DFT results

W2Mo2Se7Te (P3m1) | PBE+D3(BJ) | calculated smallest direct gap 0.965 eV
Ge (P43212) | HSE | calculated smallest direct gap 0.770 eV
rhombohedral GaInO3 (#161), +3% biaxial strain in the (11-20) plane, other dimensions held | HSE06@PBE | calculated smallest direct gap 2.504 eV; vs measured: unstrained GaInO3 (β-Ga2O3 type, C2/m): band gap = 3.3 eV (approximate)
monoclinic Si (#12), -0.8% biaxial strain in the (001) plane | GFN1-xTB (tight binding) | calculated smallest direct gap 0.503 eV; vs measured: unstrained Si (Fd-3m): smallest direct gap = 3.4 eV (298 K, at Γ)
rhombohedral ordered AlP0.5As0.5 (#160) | GW (G₀W₀@PBE) | calculated smallest direct gap 2.965 eV
hexagonal YBe2N2Cl (#187) | GW (G₀W₀@PBE) | calculated smallest direct gap 3.266 eV
trigonal GaCaGeH (#156), +1% biaxial strain in the (0001) plane | revPBE | calculated smallest direct gap 0.641 eV
monoclinic AlGa2N3 (#8), -4.5% biaxial strain in the (100) plane | HSE06@PBE | calculated smallest direct gap 3.851 eV; vs measured: AlGa2N3 (alloy, P63mc): band gap = 4.09 eV (film, photoluminescence peak)
tetragonal Ti2SrBaO6 (#123), at 3 GPa | HSE | calculated smallest direct gap 3.248 eV; vs measured: Ti2SrBaO6 (alloy, Pm-3m): smallest direct gap = 3.96 eV (film, optical transmittance)
tetragonal HgBr2 (#137) | rev-vdW-DF2 | calculated smallest direct gap 1.141 eV; vs measured: HgBr2 (Cmc21): band gap = 3.6 eV
InAlAsSb (P3m1), +1.5% biaxial strain in the (10-10) plane | HSE (remark: doubtful: the step to a band edge, which was taken from another method's bands, may not hold here) | calculated smallest direct gap 0.459 eV
Al8P3As5 (Pm), -2.4% uniaxial strain along [001] | HSE06@PBE | calculated smallest direct gap 1.968 eV
trigonal ZnCd2S2Se (#156) | PW91 | calculated smallest direct gap 0.593 eV
2H-WSe2 (#194), at 2 GPa | GFN1-xTB (tight binding) | calculated smallest direct gap 2.032 eV; vs measured: WSe2 (P63/mmc): smallest direct gap = 1.69 eV (as the energy of the A exciton, extrapolated to 0 K, by reflectance contrast spectroscopy, on a flake 20 nm thick)
Mo4SSe7 (Pm) | r2SCAN+rVV10 | calculated smallest direct gap 1.182 eV
wurtzite AlN, +1% uniaxial strain along [11-20] | GW (G₀W₀@PBE) | calculated smallest direct gap 5.722 eV; vs measured: unstrained AlN (wurtzite, P63mc): band gap = 6.2 eV (298 K)